Calculated properties

compound  symmetry  system  method  remark  result  measured
L12 Ni$_3$Si  -  -  optB88-vdW  -  atomic volume 10.8 Å³/atom  -
ErFeO$_3$ orthoferrite  -  -  PBE0  of the electrons alone, at long wavelengths  refractive index n 2.22; double refraction 0.0540  -
Pb$_2$VO$_2$(SeO$_3$)$_2$Cl  P2$_1$  on the r2SCAN structure  LAK  -  theoretical direct band gap 1.75 eV  -
Th3P4-type Zr$_3$N$_4$  -  on the r2SCAN structure  G0W0@HSE06  -  theoretical direct band gap 1.69 eV  band gap = 1.6 eV (cubic (c-Zr3N4))
tetragonal B₂CNi₂Tm  I4/mmm  -  DFT-PBEsol  -  atomic volume 10.3 Å³/atom  -
Ni2TiIn  Fm-3m  -  MS2  -  net magnetic moment μ 0.03 μB/atom  -
CrBr3  R-3  -  DFT-PBEsol  -  a-axis length 6.289 Å; lattice constant c 18.964 Å  a = 6.302, c = 18.332 Å (rhombohedral BiI3 type, 300 K, hexagonal setting, powder diffraction)
1T-ZrS$_2$  -  -  r2SCAN+rVV10  the highest of several in any direction  zone-center LO phonon frequency 350 cm⁻¹  -